Calculated properties

Within r2SCAN, CdAg₂AuSc₄ (R3̄m) is found to have a calculated band gap of 0.00 eV.
Within AM05, ordered NiVSi₁.₅Ge₀.₅ (P4mm) is found to have a volume of 12.1 Å³/atom.
Au₃Cu₂La₂ (C2/m) (at 1 GPa) was studied in r2SCAN, where its lattice constant a equals 10.15 Å, its lattice constant b equals 4.167 Å, its lattice constant c equals 7.315 Å, its density equals 11.43 g/cm³, its mean distance to the nearest neighbour equals 2.784 Å and its shortest distance from Cu to its first shell of neighbours equals 2.712 Å.
Mo₄Ru₃ (I4/mmm) (at the lattice parameters of W₃Mo₄) was studied in PBEsol, where its density of states within about 0.2 eV of the Fermi level equals 1.270 states/eV per atom, its shear modulus (Hill average) equals 45.73 GPa, its Young's modulus (Hill average) equals 127.8 GPa, its elastic constant C11 equals 259.6 GPa, its elastic constant C12 equals 232.6 GPa and its elastic constant C13 equals 174.6 GPa.
Within HSE06, TaW₂SiMo₂ (I4/mmm) is found to have a formation energy of 0.00 eV/atom.
Ag₅Pd₄ (Immm) was studied in HSEsol, where its density of states within about 0.2 eV of the Fermi level equals 0.231 states/eV per atom.
Al₅Ag₃ (Cm) ((001) biaxial strain, ε = -2%) was studied in PET-MAD-S 1.6 (machine-learned potential), where its volume equals 16.0 Å³/atom.
Within HSE06, Hf₃Sr₄O₁₀ (I4/mmm) (at 15 GPa) is found to have a calculated band gap of 5.35 eV.
Sn₂CuAu₂Ni (Immm) was studied in PET-OMat-S (machine-learned potential), where its formation energy equals -0.12 eV/atom.
C₁₀H₈N₂S (P1̄) (at 3 GPa) was studied in LDA, where its volume equals 8.2 Å³/atom. In experiments on C10H8N2S (P-1) at ambient pressure, the volume is 10.49 Å³/atom (120 K, diffraction).
Within PET-MAD-S 1.6+D3(BJ) (machine-learned potential), BaLaS2F (P4/nmm) is found to have a bulk modulus of 53 GPa.
Within r²SCANh, ordered Cs₂Mg₀.₅Cd₀.₅Sn (Cm) (remark: doubtful: it includes the strain energy of another functional's geometry) is found to have an energy relative to the C2/m order with 100% unlike pairs of -9.395 meV/atom.
VMgO₃ (Cmcm) was studied in mTASK, where its net magnetic moment equals 0.20 μB/atom.
HfTiW2Si4 (Pmmm) was studied in HSE06 (remark: doubtful: it includes the strain energy of another functional's geometry), where its formation energy equals -0.16 eV/atom.
Mo₄Bi₃YN₁₂ (C2) was studied in HSE06, where its calculated smallest direct gap equals 1.885 eV.
Within SevenNet-l3i5 (machine-learned potential), V2Ni2Au (P4/mbm) is found to have an elastic constant C44 of 32.19 GPa, a Poisson's ratio (Hill average) of 0.418, a longitudinal speed of sound in a polycrystal of 4.575 km/s, a transverse speed of sound in a polycrystal of 1.718 km/s and an elastic Debye temperature of 244.1 K.